Q: What does LDA give for InAl2P2As (space group P3m1)?
A: The calculated largest energy gap near the Fermi level is 1.248 eV and the calculated electronic gap between occupied and empty levels is 1.248 eV.

Task: estimate the PBEsol result for zinc at the aluminum position (site 1 of 2) in Al2B3N5 (space group Cm) (1-in-6 replacement).
Answer: calculated largest energy gap near the Fermi level 2.716 eV and calculated electronic gap between occupied and empty levels 0.000 eV

Q: What does HSE06+D3(BJ) give for ScInSi2O7 (space group C2)?
A: The calculated largest energy gap near the Fermi level is 5.492 eV and the calculated electronic gap between occupied and empty levels is 5.492 eV.

Task: estimate the revTPSS result for a neutral antimony-on-magnesium antisite in magnesium antimonate (space group P4_2/mnm) (supercell of 36 atoms).
Answer: calculated largest energy gap near the Fermi level 0.483 eV and calculated electronic gap between occupied and empty levels 0.000 eV
As measured, undoped MgSb2O6 (P42/mnm) has an optical gap of 4.3 eV (powder, optical).

Task: estimate the r²SCANh result for rutile SnO2 (space group P42/mnm).
Answer: calculated largest energy gap near the Fermi level 2.094 eV and calculated electronic gap between occupied and empty levels 2.094 eV
As measured, it has a band gap of 3.6 eV (rutile, single crystal).

Task: estimate the SCAN result for thallium arsenic selenide (space group R3m).
Answer: calculated largest energy gap near the Fermi level 0.991 eV and calculated electronic gap between occupied and empty levels 0.991 eV
As measured, it has a band gap of 1.3 eV.

Q: What does RPBE give for Li4PbSe2I2 (space group P4/mmm)?
A: The calculated largest energy gap near the Fermi level is 0.956 eV and the calculated electronic gap between occupied and empty levels is 0.956 eV.

Q: What does WC give for zirconium at the niobium position in lithium bismuth niobium oxide Li2BiNbO6 (space group R-3) (1-in-4 replacement) (remark: doubtful: the moment doesn't fit the electron count, so bands are partly filled on this k-mesh)?
A: The calculated largest energy gap near the Fermi level is 1.045 eV and the calculated electronic gap between occupied and empty levels is 0.000 eV.

Q: What does LDA (VWN) give for antimony at the lead position (next to 1 Se and 5 Te) in ordered PbSe0.2Te0.8 (space group I4/mmm) (dopant: Sb, 20%)?
A: The calculated largest energy gap near the Fermi level is 0.341 eV and the calculated electronic gap between occupied and empty levels is 0.000 eV.

Q: What does BLYP+D3 give for a neutral magnesium vacancy in spinel magnesium orthogermanate (supercell of 28 atoms)?
A: The calculated largest energy gap near the Fermi level is 2.919 eV and the calculated electronic gap between occupied and empty levels is 0.000 eV.
In the lab, Mg2GeO4 (spinel, Fd-3m) shows an optical gap of 5.1 eV (film, spectroscopic ellipsometry).

Q: What does HSE06 give for Se substituting for N (site 6 of 8) in GeSi2N4 (space group Pm) (1 in 16)?
A: The calculated largest energy gap near the Fermi level is 1.724 eV, the calculated electronic gap between occupied and empty levels is 1.602 eV, the net spin magnetization integrated over the cell is 1 Bohr magnetons and the largest atomic spin magnetic moment is 0.091 Bohr magnetons.

Q: What does MS2 give for ordered Ge0.75Si0.25 (space group P3m1)?
A: The calculated largest energy gap near the Fermi level is 0.613 eV and the calculated electronic gap between occupied and empty levels is 0.613 eV.

Q: What does HSEsol give for the titanium vanadium molybdenum oxide TiV2MoO10 (space group P4)?
A: The calculated largest energy gap near the Fermi level is 2.472 eV and the calculated electronic gap between occupied and empty levels is 2.472 eV.

Q: What does PBE give for ordered Ga0.75Al0.25N (space group Pm)?
A: The calculated largest energy gap near the Fermi level is 2.217 eV and the calculated electronic gap between occupied and empty levels is 2.217 eV.
In the lab, Ga0.75Al0.25N (alloy, amorphous) shows an optical gap of 4.1 eV (film, from transmission cutoff near 300 nm, UV-visible transmission).

Q: What does r²SCAN+rVV10 give for arsenic at the sulfur position (site 1 of 6) in ordered Hg0.5Zn0.5S (space group P3m1) (1-in-18 replacement)?
A: The calculated largest energy gap near the Fermi level is 0.290 eV and the calculated electronic gap between occupied and empty levels is 0.000 eV.

Task: estimate the HSE06@PBE result for the yttrium lutetium fluoride YLuF6 (space group P2/m).
Answer: calculated largest energy gap near the Fermi level 9.892 eV and calculated electronic gap between occupied and empty levels 9.892 eV

Q: What does PBEsol give for neutral oxygen in an interstitial position in Al3PAsSb (space group Cm) (supercell of 36 atoms)?
A: The calculated largest energy gap near the Fermi level is 0.930 eV and the calculated electronic gap between occupied and empty levels is 0.930 eV.

Task: estimate the RPBE result for niobium at the titanium position in strontium lead titanium oxide SrPbTi2O6 (space group I4mm) (1-in-6 replacement).
Answer: calculated largest energy gap near the Fermi level 2.024 eV and calculated electronic gap between occupied and empty levels 0.000 eV
Experimentally, Pb0.5Sr0.5TiO3 (alloy) has an optical gap of 3.55 eV (film).

Q: What does HSE06@PBE give for antifluorite potassium sulfide?
A: The calculated largest energy gap near the Fermi level is 3.285 eV and the calculated electronic gap between occupied and empty levels is 3.285 eV.

Task: estimate the r²SCAN result for silicon carbide (space group R-3m).
Answer: calculated largest energy gap near the Fermi level 0.685 eV and calculated electronic gap between occupied and empty levels 0.685 eV
When SiC (hexagonal, P63mc) is measured, the band gap is 3.0 eV (300 K).

Q: What does PBE+D3(BJ) give for I substituting for Se in beta-GaSe (space group P63/mmc) (under +2.4% of biaxial strain in the (0001) plane, 1 in 16)?
A: The calculated largest energy gap near the Fermi level is 0.365 eV and the calculated electronic gap between occupied and empty levels is 0.000 eV.
In the lab, undoped GaSe (hexagonal, P63/mmc) shows a band gap of 2.09 eV.

Task: estimate the HSE06@PBE result for neutral oxygen in an interstitial position in ordered Ge0.5Si0.5C (space group P6_3mc) (supercell of 32 atoms).
Answer: calculated largest energy gap near the Fermi level 2.699 eV and calculated electronic gap between occupied and empty levels 2.699 eV

Q: What does HSE06@PBE give for zirconia (space group P4_2/nmc)?
A: The calculated largest energy gap near the Fermi level is 6.084 eV and the calculated electronic gap between occupied and empty levels is 6.084 eV.
Experiment gives it a band gap of 5.8 eV (tetragonal).

Q: What does LDA give for Sn substituting for Sc in ScAl5N6 (space group R3) (1 in 4)?
A: The calculated largest energy gap near the Fermi level is 3.232 eV and the calculated electronic gap between occupied and empty levels is 0.000 eV.

Task: estimate the r²SCAN+D3(BJ) result for a neutral Bi vacancy in BiTeI (space group P3m1) (27-atom cell).
Answer: calculated largest energy gap near the Fermi level 1.131 eV and calculated electronic gap between occupied and empty levels 0.000 eV
In the lab, undoped BiTeI (trigonal polar layered, P3m1) shows a band gap of 0.36 eV (optical spectroscopy).

Q: What does HSE06@PBE give for a nanosheet of phosphorus?
A: The calculated largest energy gap near the Fermi level is 2.701 eV and the calculated electronic gap between occupied and empty levels is 2.701 eV.

Q: What does HSEsol give for a neutral arsenic vacancy (next to 2 Ga and 2 In) in ordered In0.25Ga0.5Al0.25As (space group P-4m2) (supercell of 64 atoms)?
A: The calculated largest energy gap near the Fermi level is 0.715 eV, the calculated electronic gap between occupied and empty levels is 0.230 eV, the net spin magnetization integrated over the cell is 1 Bohr magnetons and the largest atomic spin magnetic moment is 0.094 Bohr magnetons.

Task: estimate the HSE06@PBE result for the beryllium zinc sulfide BeZn2S3 (space group P3m1).
Answer: calculated largest energy gap near the Fermi level 4.026 eV and calculated electronic gap between occupied and empty levels 4.026 eV

Task: estimate the r²SCAN result for Mg substituting for Ga in β-GaAlO3 (space group C2/m) (25% Mg).
Answer: calculated largest energy gap near the Fermi level 3.530 eV and calculated electronic gap between occupied and empty levels 0.000 eV
In the lab, GaAlO3 (alloy, R-3c) shows a band gap of 6.45 eV (film, XPS energy-loss onset).

Task: estimate the PBE0 result for ordered PbS0.5Se0.5 (space group P4mm).
Answer: calculated largest energy gap near the Fermi level 1.378 eV and calculated electronic gap between occupied and empty levels 1.378 eV
Experimentally, PbS0.5Se0.5 (alloy, Fm-3m) has a band gap of 0.33 eV (300 K).

Task: estimate the HSE06@PBE result for selenium at the bromine position in Li3Cl2Br (space group C2/m) (1-in-5 replacement).
Answer: calculated largest energy gap near the Fermi level 4.109 eV, calculated electronic gap between occupied and empty levels 1.763 eV, net spin magnetization integrated over the cell 1 Bohr magnetons and largest atomic spin magnetic moment 0.314 Bohr magnetons

Task: estimate the PBE0 result for a neutral cadmium-on-gallium antisite in ordered CdIn0.5Ga1.5O4 (space group R-3m) (supercell of 28 atoms) (remark: doubtful: differences from other cells or methods may come from unequal k-meshes, smearings or other settings).
Answer: calculated largest energy gap near the Fermi level 1.377 eV, calculated electronic gap between occupied and empty levels 0.669 eV, net spin magnetization integrated over the cell 1 Bohr magnetons and largest atomic spin magnetic moment 0.209 Bohr magnetons